Computed values

Compound  Symmetry  Theory  V/N [A^3/atom]  observed
Mn(NH3)2Cl2  C2/m  r²SCAN+rVV10  11.2  -
Co2NbSn  Fm-3m  r2SCAN  14.6  volume = 14.56 Å³/atom (diffraction)
Ca3BiO3Br3  R3m  HSEsol  20.8  -
Ca4In2N  I4_1/amd  PBE  25.3  -
lithium tetrahydridogallate (LiGaH4)  I-4  r2SCAN  14.1  -
Ca3Co5O10  Cm  r²SCAN+U  10.8  -
V2CN  R-3m  PBE  8.9  -
rock salt thallous iodide  -  r2SCAN  43.8  TlI (Pm-3m): volume = 36.99 Å³/atom (diffraction)
LuTiTaO6  Pna21  r2SCAN  11.5  -
Ba2Cr2N5  I2_13  r2SCAN  16.6  -
La3PbC  Pm-3m  r2SCAN  28.8  -
BaAgAs  P6_3/mmc  r²SCAN+rVV10  27.3  volume = 27.32 Å³/atom (diffraction)